Crystal; Space group; System; Method; Remark; Result; measured
NiCu2In; No. 216; at the lattice parameters of NiCu2Al; GGA-PBEsol; -; "mean nearest-neighbour distance 2.469 Å; ⟨d⟩ from the In site to its 8 NNs 2.469 Å"; -
L21 NbRu2Al; -; under an applied pressure of 9 GPa; PET-OMAD-S (machine-learned potential); without LO-TO splitting; highest-frequency Γ mode without LO–TO splitting 326 cm^-1; -
hexagonal CdTe; -; -; PET-OMat-S (machine-learned potential); -; mean atomic volume 36.4 A^3/atom; CdTe (F-43m): volume 34.01 Å³/atom (diffraction)
NiIn2; No. 140; -; MACE-MPA-0 (machine-learned potential); -; minimum optical phonon frequency ω_min at the Γ point (imaginary modes negative) 82.12 cm^-1; -
CaAl2Si2-type BaMg2As2; -; -; HSE06@PBE; -; theoretical energy band gap 1.71 eV; -
scheelite SrWO4; No. 88; -; GGA-PBEsol; doubtful; harmonic mean of the directional hole effective masses 2.406 m_e; -
HgZnSSe; No. 156; -; PET-OMAD-S (machine-learned potential); -; "second-order elastic constant C44 19.12 GPa; Poisson's ratio νH in the Hill approximation 0.342; isotropic aggregate VP 3.601 km/s; S-wave velocity of the polycrystalline material 1.766 km/s; elastic-constant Debye temperature TD 205.7 K"; -
Pt2Ga3; P-3m1; on the lattice of Ni2Ga3; GGA-PBEsol; -; density of states within about 0.2 eV of the Fermi energy 0.172 states/eV per atom; -
hexagonal ReB2; -; -; r²SCAN; -; "cell parameter a 2.904 Å; c 7.457 Å; crystal density 12.68 g/cm^3; mean nearest-neighbour distance 1.956 Å"; a = 2.9, c = 7.478 Å (hexagonal, powder), density 12.68 g/cm³ (hexagonal, theoretical density from lattice)
Hf2MoC2N; No. 107; -; DFT-LDA; -; density of states within about 0.2 eV of the Fermi energy 0.350 states/eV per atom; -
TiMoC; No. 160; at the lattice parameters of TiTaC; r²SCAN; -; "ρ0λ within the basal plane 17.04 10⁻¹⁶ Ω m²; ρ0 × λ (∥ c) 13.11 10⁻¹⁶ Ω m²"; -
Ba2N; No. 166; (0001) biaxial strain, ε = +1%; GGA-PBEsol; -; mean atomic volume 33.9 A^3/atom; unstrained Ba2N (R-3m): volume 35.03 Å³/atom (293 K, diffraction)
zincblende BAs; -; (001) biaxial strain, ε = +3%; GGA-PBEsol; -; "Poisson's ratio νH in the Hill approximation 0.121; isotropic aggregate VP 7.427 km/s; S-wave velocity of the polycrystalline material 4.877 km/s; elastic-constant Debye temperature TD 655.8 K"; "unstrained BAs (cubic, F-43m): Poisson's ratio 0.22; unstrained BAs (zincblende, F-43m): Debye temperature 800 K"
rock-salt ScS; Fm-3m; +3% biaxial strain in the (111) plane, other dimensions held; GGA-PBEsol; -; minimum optical phonon frequency ω_min at the Γ point (imaginary modes negative) 286.6 cm^-1; -
diamond cubic Sn; -; (001) biaxial strain, ε = -1%; PET-OMAD-S (machine-learned potential); -; mean atomic volume 34.5 A^3/atom; unstrained Sn (Fd-3m): volume 34.19 Å³/atom (diffraction)
osbornite (TiN); -; -; GGA-PBEsol; -; mean atomic volume 9.3 A^3/atom; volume 9.51 Å³/atom (diffraction)
PbS; No. 225; at the lattice parameters of PbSe; GW (G0W0 from PBE); -; theoretical energy band gap 0.97 eV; unstrained PbS (Fm-3m): band gap 0.41 eV (bulk)
WMoIrAg; No. 25; -; GGA-PBE; -; formation energy per atom 0.21 eV per atom; -
TiPt2; No. 65; -; SevenNet-0 (machine-learned potential); -; formation energy per atom -0.91 eV per atom; -
Ge2SiC; No. 115; (001) biaxial strain, ε = -3%; GGA-PBE; -; theoretical energy band gap 0.00 eV; -
alpha-Ti; No. 194; (0001) biaxial strain, ε = -1.2%; GGA-PBEsol; -; "minimum optical phonon frequency ω_min at the Γ point (imaginary modes negative) 123.6 cm^-1; basal-plane resistivity due to electron-phonon scattering at 300 K 46.58 micro-ohm cm; 300 K lattice-scattering resistivity along c 42.13 micro-ohm cm; EPC constant λ 0.544; mean free path of electrons at 300 K 2.886 nm"; "unstrained Ti (P63/mmc): resistivity 45.35 μΩ cm (single crystal, in the basal plane, 273 K), electron–phonon coupling constant 0.38 (by McMillan's formula, from Tc and Debye temperature, mu* = 0.13); unstrained Ti (hexagonal, P63/mmc): resistivity 48 μΩ cm (single crystal, along c, 298 K)"
WRuCuAl5; P4/mmm; -; revPBE; -; theoretical energy band gap 0.00 eV; -
AgCuGa; No. 156; -; GGA-PBEsol; -; "second-order elastic constant C13 80.40 GPa; second-order elastic constant C33 192.8 GPa; second-order elastic constant C44 24.76 GPa; direction-averaged Drude plasma frequency 8.416 eV; Drude plasma frequency for light polarized in the basal plane 8.504 eV; Drude plasma energy ħω_p along the c axis 8.239 eV"; -
ZrPd2Si2; No. 139; -; PET-OMAD-S (machine-learned potential); -; "Hill-averaged shear modulus GH 59.61 GPa; aggregate Young's modulus Y (VRH) 159.9 GPa; second-order elastic constant C11 212.6 GPa; second-order elastic constant C12 133.0 GPa; second-order elastic constant C13 137.9 GPa; second-order elastic constant C33 277.9 GPa"; -